First-principles data

crystal & symmetry & case & functional & remark & result & experimental value \\
\hline
triclinic ordered Hf0.5Zr1.5NbVN4 & P1 & - & HSE06 hybrid DFT & - & volume 10.9 Å³ per atom & - \\
Ta2VRu5 & Pbam & (100) surface, 8.0 Å film & PET-OMat-S (machine-learned potential) & - & surface energy 2.83 J/m² & - \\
tetragonal ScMnSi (0 0 1) surface & P4/nmm & 13.3 Å film & HSE06 hybrid DFT & doubtful: it includes the strain energy of another functional's geometry & surface energy 1.28 J/m² & - \\
monoclinic Pt2AuAg8 & C2/m & - & r2SCAN meta-GGA & - & density of states within about 0.4 eV of the Fermi level 0.306 states/eV per atom & - \\
Zr2TaGe6 & C222 & (001) surface, 13.9 Å film & r2SCAN meta-GGA & - & surface energy 1.57 J/m² & - \\
orthorhombic MoSnS4 & Pmmn & - & GGA-PBEsol & - & density of states within about 0.4 eV of the Fermi level 0.433 states/eV per atom & - \\
trigonal RbLiSnF6 (11-20) surface & P312 & 8.1 Å film & HSE12 & doubtful: it includes the strain energy of another functional's geometry & surface energy 0.68 J/m² & - \\
tetragonal La2Co3NiSi4 & P-4m2 & neutral Ni on the Co site (site 1 of 3), 30-atom cell, from the pure elements & r2SCAN meta-GGA & - & formation energy -0.39 eV & - \\
monoclinic YHf5N6 (0 1 0) surface & C2/m & 4.8 Å film & r2SCAN meta-GGA & - & surface energy 3.37 J/m² & - \\
VSe2 & P63/mmc & sheet, 1 layer & r2SCAN meta-GGA & - & work function 5.28 eV & VSe2 (P-3m1): work function = 5 eV (film, 1 layer, 300 K, synchrotron photoemission) \\
Y2FeAl2Ga4 & I4/mmm & - & r2SCAN meta-GGA & - & formation energy -0.51 eV per atom & - \\
monoclinic Ga3AlN3P & Pm & Si substitutional on N (site 1 of 3), 1 in 12 & r2SCAN meta-GGA & - & net spin moment of the cell 1 μB; largest spin moment on one atom 0.214 μB & - \\
YPdAs & P31m & - & r2SCAN meta-GGA & - & calculated gap between filled and empty levels 0.000 eV & - \\
tetragonal La4CoTe2 (1 0 0) surface & I4/mmm & 7.3 Å film & HSE06 hybrid DFT & - & calculated band gap 0.00 eV & - \\
CrIr2Rh & Ama2 & Fe substituting for Rh, 1 in 8 & r2SCAN meta-GGA & - & density of states within about 0.4 eV of the Fermi level 0.895 states/eV per atom; spin polarisation near the Fermi level 30.99 %; net spin moment of the cell 14.63 μB; largest spin moment on one atom 3.268 μB & - \\
cubic Sc2PtPd (1 1 0) surface & Fm-3m & 11.5 Å film & GGA-PBEsol & - & surface energy 1.34 J/m² & - \\
monoclinic ordered KTe0.5Se1.5 (0 0 1) surface & P2_1/c & 18.8 Å film & PET-OMAD-S (machine-learned potential) & - & surface energy 0.11 J/m² & - \\
rhombohedral Co4PtNi2 (11-20) surface & R3m & 3.8 Å film & r2SCAN meta-GGA & - & density of states within about 0.2 eV of the Fermi level 0.845 states/eV per atom; spin polarisation near the Fermi level -63.35 %; largest spin moment on one atom 2.176 μB & - \\
tetragonal ordered Ba0.5Ca0.5IrN & P-4m2 & Sr substitutional on Ca, 1 in 4 & GGA-PBEsol & - & density of states within about 0.4 eV of the Fermi level 0.337 states/eV per atom & - \\
tetragonal KIn2ClBr2 & I4/mmm & - & GGA-PBEsol & - & formation energy -1.11 eV per atom & - \\
orthorhombic ordered CdS0.5Se0.5 & Pmm2 & Bi substitutional on S (site 2 of 2), 1 in 6 & r2SCAN meta-GGA & - & substitution energy 2.97 eV & - \\
trigonal La3Ir2PtSn3 & P31m & Bi substitutional on Sn, 1 in 9 & r2SCAN meta-GGA & - & lattice constant a 7.609 Å; lattice constant c 4.215 Å; mean distance from the doped site to its 4 nearest neighbours 2.959 Å; change in volume per atom 0.770 % & - \\
orthorhombic SnGe2Se2Te & Cmc2_1 & - & HSEsol & - & calculated smallest direct gap 0.977 eV & - \\
tetragonal ErCu2Si2 (1 0 0) surface & I4/mmm & 5.9 Å film & GGA-PBEsol & - & spin polarisation near the Fermi level -74.88 %; largest spin moment on one atom 2.602 μB & - \\